When ordered Ga0.75Al0.25Sb in Cm is calculated with MACE-MPA-0 (machine-learned potential), the volume is 29.8 Å³/atom.
When BCT-zinc oxide is calculated with DFT-r2SCAN, the theoretical band gap is 1.19 eV. Experiment gives ZnO (P63mc) a band gap of 3.4 eV (0 K).
When Bi2TeI in R-3m (-2.4% (0001) biaxial strain) is calculated with PBE+D3(BJ), the lattice constant a is 4.290 Å, the lattice constant c is 54.12 Å, the density is 7.768 g/cm³, the mean distance to the nearest neighbour is 3.089 Å, the shortest distance from Bi to its first shell of neighbours is 3.022 Å and the longest distance from Bi to its first shell of neighbours is 3.264 Å. When unstrained Bi2TeI (R-3m) is measured, a = 4.38 Å (XRD).
When PdPtSe2 in R3m is calculated with rev-vdW-DF2, the formation energy is -0.22 eV/atom.
We ran PET-MAD-S 1.6 (machine-learned potential) on InYN2 in P4/nmm and found that its volume is 13.7 Å³/atom.
We ran PET-OMat-S (machine-learned potential) on Ti4Si3Ge in P2/m and found that its volume is 15.1 Å³/atom.
When Sc (scandium) in Fm-3m is calculated with revPBE, the volume is 25.4 Å³/atom. Measurements on it find a volume of 23.41 Å³/atom (diffraction).
We ran DFT-PBEsol on Sn3SiO8 in R-3 (+3% biaxial strain in the (10-10) plane) and found that its theoretical smallest direct gap is 0.547 eV.
When Co2NiCu in R3m is calculated with EAM (force field), the volume is 11.2 Å³/atom.
We ran rev-vdW-DF2 on ordered CuS0.5Se0.5 in P3m1 (ε_[11-20] = -1.5%, uniaxial) and found that its lattice constant a is 3.887 Å, its lattice constant c is 17.02 Å, its density is 5.393 g/cm³, its mean distance to the nearest neighbour is 2.288 Å, its shortest distance from Se to its first shell of neighbours is 2.277 Å and its longest distance from Se to its first shell of neighbours is 2.412 Å.
When MgVO3 in Pm-3m is calculated with CHGNet 0.3.0 (machine-learned potential) (remark: without LO-TO splitting), the highest zone-center phonon frequency is 600 cm-1.
When GeScSbTe4 in R3m (+1.6% (0001) biaxial strain) is calculated with DFT (LDA), the energy relative to the unstrained cell is 3.281 meV/atom and the mean in-plane stress, positive in tension is 1.180 GPa.
When In2TeSe in P4/mmm (at 6 GPa) is calculated with DFT-PBEsol, the volume is 22.7 Å³/atom.
When HfTiO4 in P-4m2 is calculated with DFT-PBEsol, the volume is 10.3 Å³/atom.
When Ge3Si in P-3m1 (+1.6% uniaxial strain along [0001], other dimensions held) is calculated with DFT-PBE, the energy relative to the unstrained cell is 2.749 meV/atom and the uniaxial stress, positive in tension is 2.405 GPa.
When Ca2OsCuO6 in Fm-3m (at the lattice parameters of LiOsCa2O6) is calculated with DFT-PBE, the theoretical band gap is 0.00 eV.